formula; symmetry; method; remark; net magnetic moment μ [μ_B/atom]; measured
Ca₂MgMoO₆; R3, rhombohedral; r²SCAN; -; 0.00; -
RuSi2; Fm-3m; r²SCAN; -; 0.00; -
SrZnOSe; R3m; r2SCAN+rVV10; -; 0.00; -
Ra₂SrP₂; P3̄m1, trigonal; HSEsol; -; 0.00; -
Sr₃ZnRhO₆; R3̄c, rhombohedral; r²SCAN; the magnetic order is undecided; 0.09; -
ScFe₂Sn₂; Pbcm, orthorhombic; GGA-PBE; -; 0.00; -
K₂MnBH₆; P3̄m1, trigonal; r²SCAN; -; 0.00; -
Mn₄Mo₃O₁₃; R3, rhombohedral; r2SCAN+U; -; 0.00; -
Co₂SiO₄ (cobalt(II) orthosilicate); I4̄2d, tetragonal; r²SCAN; -; 0.00; -
RbInGe2Te6; P1; r2SCAN+rVV10; -; 0.00; -
RbNa2AuO2; Pnnm; GGA-PBE; -; 0.00; -
MnF₃ (manganese trifluoride); Cmcm, orthorhombic; r2SCAN+U; -; 0.00; -
spinel CdFe2O4; Fd-3m; r2SCAN+U; -; 0.00; -
O4N3H9S2; P1; PBE+D3; -; 0.00; -
Pu2Pt3Si5; Ibam; r²SCAN; -; 0.00; -
Mn₂Zn₂As₂Te; I4̄m2, tetragonal; r2SCAN+rVV10; -; 0.00; -
CsMnSb₂; I4/mmm, tetragonal; r²SCAN; -; 0.00; -
YAsOSe₂; P2₁/m, monoclinic; r²SCAN; -; 0.00; -
Cs3AgF4; Pm-3m; r²SCAN; -; 0.00; -
(P₄S₃)(NH₃); P2₁/m, monoclinic; r2SCAN+D4; -; 0.00; -
Ba₂GdNbO₆ (barium gadolinium niobate); I4/m, tetragonal; GGA-PBE; -; 0.70; -
ZnTi(BO₃)₂; R3̄, rhombohedral; r²SCAN; -; 0.00; -
BaTe₂ (barium ditelluride); I4/mcm, tetragonal; GGA-PBE; -; 0.00; -
NpGa6; I4/mcm; r²SCAN; -; 0.00; -
ScZrC₂; R3̄m, rhombohedral; r²SCAN; -; 0.00; -
Ni2In-type MnNiSi; -; r²SCAN; -; 0.00; MnNiSi (Pnma): net moment 0.873 μB/atom
Co₂CrBr₆; Pnnm, orthorhombic; r2SCAN+U; -; 0.00; -
ScZr₂P₃; P3̄m1, trigonal; r²SCAN; -; 0.00; -
Na₇Fe₆O₁₃; R3̄, rhombohedral; r2SCAN+U; the magnetic order is undecided; 0.04; -
TiCu2Zn; Fm-3m; r²SCAN; -; 0.00; -
BaAl2S4; Cccm; r²SCAN; -; 0.00; -
NaSbSe₂; P2/c, monoclinic; r2SCAN+rVV10; -; 0.00; -